{"compound": "rhombohedral Mg2PBr", "space_group": "R3m, rhombohedral", "method": "SevenNet-l3i5+D3(BJ) (machine-learned potential)", "VRH shear modulus G [GPa]": 9.75, "VRH Young's modulus [GPa]": 27.23, "C11 [GPa]": 74.04, "C12 [GPa]": 50.60, "C13 [GPa]": 22.79, "C33 [GPa]": 61.47}
{"compound": "rhombohedral Zn2Ga2C3", "space_group": "R3m, rhombohedral", "method": "PET-OMat-S (machine-learned potential)", "VRH shear modulus G [GPa]": 42.05, "VRH Young's modulus [GPa]": 113.2, "C11 [GPa]": 184.1, "C12 [GPa]": 111.7, "C13 [GPa]": 84.67, "C33 [GPa]": 178.0}
{"compound": "monoclinic ordered HfS1.25Se0.5Te0.25", "space_group": "Cm, monoclinic", "method": "PET-OMat-S (machine-learned potential)", "VRH shear modulus G [GPa]": 25.52, "VRH Young's modulus [GPa]": 63.62, "Hill-averaged Poisson ratio": 0.247, "polycrystalline longitudinal elastic wave velocity vl [km s⁻¹]": 3.449, "shear sound speed (polycrystalline) [km s⁻¹]": 2.000, "Debye temperature from elastic wave velocities [K]": 225.5}
{"compound": "trigonal InGa3Al2N6", "space_group": "P3m1, trigonal", "method": "PET-OMAD-S (machine-learned potential)", "VRH shear modulus G [GPa]": 91.85, "VRH Young's modulus [GPa]": 234.2, "C11 [GPa]": 302.6, "C12 [GPa]": 116.9, "C13 [GPa]": 93.47, "C33 [GPa]": 348.7}
{"compound": "tetragonal ordered Sc0.5Ga0.5N", "space_group": "P4/mmm, tetragonal", "method": "DFT (LDA)", "VRH shear modulus G [GPa]": 150.8, "VRH Young's modulus [GPa]": 369.3, "C11 [GPa]": 457.4, "C12 [GPa]": 82.15, "C13 [GPa]": 140.8, "C33 [GPa]": 371.5}
{"compound": "orthorhombic GeTeO4", "space_group": "Cmmm, orthorhombic", "method": "MACE-MPA-0+D3(BJ) (machine-learned potential)", "VRH shear modulus G [GPa]": 59.82, "VRH Young's modulus [GPa]": 161.1, "Hill-averaged Poisson ratio": 0.346, "polycrystalline longitudinal elastic wave velocity vl [km s⁻¹]": 6.471, "shear sound speed (polycrystalline) [km s⁻¹]": 3.139, "Debye temperature from elastic wave velocities [K]": 458.1}
{"compound": "monoclinic HfMoTi2O8", "space_group": "P2, monoclinic", "method": "PET-OMat-S (machine-learned potential)", "VRH shear modulus G [GPa]": 46.76, "VRH Young's modulus [GPa]": 128.8, "Hill-averaged Poisson ratio": 0.378, "polycrystalline longitudinal elastic wave velocity vl [km s⁻¹]": 6.635, "shear sound speed (polycrystalline) [km s⁻¹]": 2.942, "Debye temperature from elastic wave velocities [K]": 423.0}
{"compound": "wurtzite InSb", "space_group": "P63mc, hexagonal", "expt.": "InSb (F-43m): shear modulus 22.1 GPa (isotropic average of measured elastic constants); InSb (zincblende, F-43m): Young's modulus 61.9 GPa (isotropic polycrystal average)", "method": "DFT-PBEsol", "remark": "doubtful", "VRH shear modulus G [GPa]": 19.31, "VRH Young's modulus [GPa]": 50.54, "C11 [GPa]": 71.16, "C12 [GPa]": 35.98, "C13 [GPa]": 23.69, "C33 [GPa]": 87.69}
{"compound": "cubic ScN", "space_group": "Fm-3m, cubic", "system": "same cell size and shape as InN", "method": "DFT-r2SCAN", "VRH shear modulus G [GPa]": 123.9, "VRH Young's modulus [GPa]": 285.7, "C11 [GPa]": 247.5, "C12 [GPa]": 81.95, "C44 [GPa]": 162.4}
{"compound": "orthorhombic FeCoPd2", "space_group": "Pmmm, orthorhombic", "method": "EAM (force field)", "VRH shear modulus G [GPa]": 59.02, "VRH Young's modulus [GPa]": 160.1, "Hill-averaged Poisson ratio": 0.356, "polycrystalline longitudinal elastic wave velocity vl [km s⁻¹]": 5.076, "shear sound speed (polycrystalline) [km s⁻¹]": 2.397, "Debye temperature from elastic wave velocities [K]": 339.5}
{"compound": "monoclinic Nb4AlN5", "space_group": "C2/m, monoclinic", "method": "PET-OMat-S (machine-learned potential)", "VRH shear modulus G [GPa]": 122.0, "VRH Young's modulus [GPa]": 315.7, "Hill-averaged Poisson ratio": 0.294, "polycrystalline longitudinal elastic wave velocity vl [km s⁻¹]": 7.530, "shear sound speed (polycrystalline) [km s⁻¹]": 4.065, "Debye temperature from elastic wave velocities [K]": 616.0}
{"compound": "cubic RbPbI3", "space_group": "Pm-3m, cubic", "method": "PET-OMAD-S (machine-learned potential)", "VRH shear modulus G [GPa]": 6.50, "VRH Young's modulus [GPa]": 17.25, "C11 [GPa]": 42.79, "C12 [GPa]": 3.54, "C44 [GPa]": 2.41, "Hill-averaged Poisson ratio": 0.327}
{"compound": "GaN", "expt.": "shear modulus 120 GPa (isotropic average), Young's modulus 323 GPa (single crystal, 298 K), C11 390 GPa (298 K), C12 145 GPa (single crystal, 300 K), C13 106 GPa (wurtzite), C33 398 GPa (wurtzite)", "method": "PET-MAD-S 1.6 (machine-learned potential)", "VRH shear modulus G [GPa]": 109.5, "VRH Young's modulus [GPa]": 275.1, "C11 [GPa]": 348.1, "C12 [GPa]": 126.2, "C13 [GPa]": 91.93, "C33 [GPa]": 381.6}
{"compound": "MgZnO2", "space_group": "R3m", "method": "DFT-PBE", "VRH shear modulus G [GPa]": 43.18, "VRH Young's modulus [GPa]": 115.4, "C11 [GPa]": 189.5, "C12 [GPa]": 84.02, "C13 [GPa]": 73.91}
{"compound": "tetragonal Be3CdO4", "space_group": "I-42m, tetragonal", "method": "MACE-MPA-0 (machine-learned potential)", "VRH shear modulus G [GPa]": 77.52, "VRH Young's modulus [GPa]": 200.9, "C11 [GPa]": 247.8, "C12 [GPa]": 131.6, "C13 [GPa]": 131.4, "C33 [GPa]": 199.9}
{"compound": "cubic Fe2CoNi", "space_group": "Fm-3m, cubic", "method": "SevenNet-l3i5 (machine-learned potential)", "VRH shear modulus G [GPa]": 51.08, "VRH Young's modulus [GPa]": 141.9, "C11 [GPa]": 214.2, "C12 [GPa]": 212.0, "C44 [GPa]": 165.1, "Hill-averaged Poisson ratio": 0.389}
{"compound": "CoNi3GeSi3", "space_group": "Pm", "method": "MACE-MPA-0 (machine-learned potential)", "VRH shear modulus G [GPa]": 73.02, "VRH Young's modulus [GPa]": 190.3}
{"compound": "trigonal Pb2Si6CGe7", "space_group": "P3m1, trigonal", "method": "PET-OMat-S (machine-learned potential)", "VRH shear modulus G [GPa]": 22.40, "VRH Young's modulus [GPa]": 59.90, "C11 [GPa]": 92.42, "C12 [GPa]": 45.29, "C13 [GPa]": 46.36, "C33 [GPa]": 90.64}
{"compound": "trigonal Pb2CaI6", "space_group": "P3m1, trigonal", "method": "SevenNet-l3i5+D3(BJ) (machine-learned potential)", "VRH shear modulus G [GPa]": 5.64, "VRH Young's modulus [GPa]": 14.72, "C11 [GPa]": 23.53, "C12 [GPa]": 9.53, "C13 [GPa]": 7.84, "C33 [GPa]": 17.38}
{"compound": "rhombohedral ScBiFe2O6", "space_group": "R3, rhombohedral", "method": "MACE-MPA-0 (machine-learned potential)", "VRH shear modulus G [GPa]": 54.27, "VRH Young's modulus [GPa]": 143.2, "C11 [GPa]": 238.1, "C12 [GPa]": 123.2, "C13 [GPa]": 80.85, "C33 [GPa]": 171.1}
{"compound": "AlAs", "space_group": "Pa-3", "expt.": "AlAs (F-43m): shear modulus 42.4 GPa, Young's modulus 116 GPa, Knoop hardness 5 GPa; AlAs (zincblende, F-43m): Poisson's ratio 0.26", "method": "DFT-PBEsol", "VRH shear modulus G [GPa]": 42.40, "VRH Young's modulus [GPa]": 106.2, "energy difference ΔE with respect to the wurtzite phase [meV/atom]": 118.7, "Hill-averaged Poisson ratio": 0.253, "calculated Vickers hardness (empirical relation) [GPa]": 6.403}
{"compound": "orthorhombic ordered Sc0.8Al0.2N", "space_group": "Immm, orthorhombic", "method": "SevenNet-0 (machine-learned potential)", "VRH shear modulus G [GPa]": 112.9, "VRH Young's modulus [GPa]": 287.5, "Hill-averaged Poisson ratio": 0.274, "polycrystalline longitudinal elastic wave velocity vl [km s⁻¹]": 9.266, "shear sound speed (polycrystalline) [km s⁻¹]": 5.173, "Debye temperature from elastic wave velocities [K]": 773.3}
{"compound": "monoclinic ordered ZnIn0.5Al1.5O4", "space_group": "Cm, monoclinic", "method": "MACE-MPA-0 (machine-learned potential)", "VRH shear modulus G [GPa]": 70.88, "VRH Young's modulus [GPa]": 187.6}
{"compound": "rhombohedral Zr2Fe2AsI", "space_group": "R3m, rhombohedral", "method": "MACE-MPA-0 (machine-learned potential)", "VRH shear modulus G [GPa]": 59.65, "VRH Young's modulus [GPa]": 156.6, "C11 [GPa]": 218.7, "C12 [GPa]": 107.6, "C13 [GPa]": 94.95, "C33 [GPa]": 218.8}